First-principles data

triclinic Mg2SnPbPAs3 (P1)
functional: hybrid DFT (HSE06)
formation energy: -0.31 eV/atom

orthorhombic VAl (Cmmm)
functional: OFR2
volume: 13.9 Å³/atom

K2PtCl6-type K2RuBr6
functional: OFR2
volume: 28.9 Å³/atom

monoclinic K2AuAgS2 (C2/m)
functional: DFT (PBEsol)
formation energy: -0.66 eV/atom

monoclinic BiSI (C2/m)
functional: DSH
computed smallest direct gap: 2.486 eV
measured: BiSI (Pnma): smallest direct gap 1.63 eV (room-temperature photoluminescence peak)

tetragonal BaSnN2 (P4/nmm), fixed BaTiN2 cell
functional: hybrid DFT (HSE06)
computed band gap: 1.08 eV

tetragonal LaCo2B2 (I4/mmm), -3% (001) biaxial strain
functional: DFT (r2SCAN)
density of states within about 0.2 eV of the Fermi level: 0.453 states/eV per atom
Drude plasma energy (mean over directions): 3.950 eV
Drude plasma energy (in the basal plane): 3.784 eV
Drude plasma energy (along c): 4.263 eV
resistivity times mean free path, ρλ (mean over directions): 13.40 10⁻¹⁶ Ω m²
resistivity times mean free path, ρλ (in the basal plane): 14.16 10⁻¹⁶ Ω m²

Hg2Zn3S5 (R3m), +1% uniaxial strain along [11-20]
functional: DFT (PBEsol)
volume: 21.6 Å³/atom